When the (100) surface of monoclinic titanium vanadium nitride (Ti₅VN₆) [C2/m] (thickness t = 18.8 Å) is calculated with r2SCAN+rVV10, the WF is 2.94 eV.
We ran HSE06@PBE on the (010) surface of monoclinic Te₂GeO₆ [P2₁/c] (thickness t = 13.7 Å) and found that its conduction band minimum below the vacuum level is 3.85 eV.
We ran GGA-PBEsol on the (001) surface of anhydrite (CaSO4) [Cmcm] (14.0 Å film) and found that its specific surface energy is 0.36 J/m^2.
When the (100) surface of orthorhombic cadmium mercury zinc telluride (CdHgZnTe₃) [Imm2] (thickness t = 4.5 Å) is calculated with r²SCAN, the conduction band minimum below the vacuum level is 3.51 eV.
When an isolated sheet of Mo₄Se₅S₃ is calculated with r²SCAN (remark: doubtful), the ionisation energy is 5.60 eV.
We ran RPBE on a neutral vacant Te site (VTe) (site 2 of 2) in a sheet of molybdenum ditelluride (supercell of 36 atoms, under tellurium-rich conditions) (remark: doubtful: it includes the strain energy of another functional's geometry) and found that its E_form is 1.51 eV.
When the (100) surface of tetragonal indium gallium aluminum nitride (InGaAl₂N₄) [I-4] (thickness t = 11.5 Å) is calculated with HSE06@PBE, the conduction band minimum below the vacuum level is 4.23 eV.
When GeSc2SeTe3 [Imm2] is calculated with GGA-PBEsol, the mean atomic volume is 26.6 Å³ per atom.
When the (100) surface of monoclinic titanium iridium silicide (TiIrSi₂) [P2₁/m] (thickness t = 9.2 Å) is calculated with GGA-PBE, the WF is 4.00 eV.
We ran optB88-vdW on monoclinic niobium tungsten selenide (NbWSe₄) [Cm] (remark: doubtful: it includes the strain energy of another functional's geometry) and found that its ΔEf is -0.64 eV atom⁻¹.
When the (11-20) surface of rhombohedral BAlSb₂ [R3m] (thickness t = 4.0 Å) is calculated with GGA-PBE, the mean NN distance is 2.320 Å, the slab thickness between the outermost nuclei is 2.967 Å and the minimum distance between any two atoms is 2.194 Å.
We ran GGA-PBE on the (100) surface of orthorhombic iron nickel boride (FeNiB₂) [Pmn2₁] (thickness t = 9.2 Å) (remark: doubtful) and found that its specific surface energy is 2.97 J/m^2.
In experiments on Ir2YSi2 (P4/nmm), the volume is 16.12 Å³/atom (293 K, diffraction). When ThCr2Si2-type Ir₂YSi₂ is calculated with r²SCAN, the mean atomic volume is 16.4 Å³ per atom.
We ran EAM (force field) on tetragonal CoPtNi intermetallic [I4mm] and found that its mean atomic volume is 12.0 Å³ per atom.
When the (001) surface of monoclinic VPtNi intermetallic [C2/c] (thickness t = 4.3 Å) is calculated with AM05, the WF is 4.88 eV.
We ran SevenNet-l3i5 (machine-learned potential) on Mn2GaB [Pmn21] and found that its lowest Γ-point phonon frequency excluding acoustic modes (imaginary reported as negative) is 74.79 cm-1.
We ran GGA-PBE on tetragonal cadmium mercury telluride (CdHgTe₂) [P-4m2] and found that its mean atomic volume is 37.1 Å³ per atom.
We ran GGA-PBEsol on the (100) surface of tetragonal lithium cobalt phosphate [I-4] (thickness t = 9.5 Å) (remark: doubtful) and found that its specific surface energy is 0.66 J/m^2.
When Ga2Al2P3Cl3 [C2] is calculated with vdW-DF-C09, the calculated Eg is 1.17 eV.
We ran PBE+D3 on rhombohedral indium aluminum gallium oxide (In₄Al₃GaO₁₂) [R3] (remark: doubtful: it includes the strain energy of another functional's geometry) and found that its ΔEf is -2.17 eV atom⁻¹.
When monoclinic hafnium zirconium vanadium telluride (HfZrVTe₆) [Cm] is calculated with PBE+D3(BJ), the magnetic moment is 0.17 μB per atom.
When monoclinic scandium indium copper oxide (ScIn₂Cu₃O₆) [C2/m] is calculated with LDA, the ΔEf is -1.71 eV atom⁻¹.
Experimentally, bulk KCl (rocksalt, Fm-3m) has a band gap of 8.4 eV. When the (110) surface of CsCl-type potassium chloride (thickness t = 13.2 Å) is calculated with GGA-PBEsol, the calculated Eg is 4.37 eV.
We ran AM05 on a neutral Ru vacancy (VRu) in ruthenium (vs. pure elements, 36 atoms/cell) (remark: doubtful: it includes the strain energy of another functional's geometry) and found that its E_form is 3.26 eV.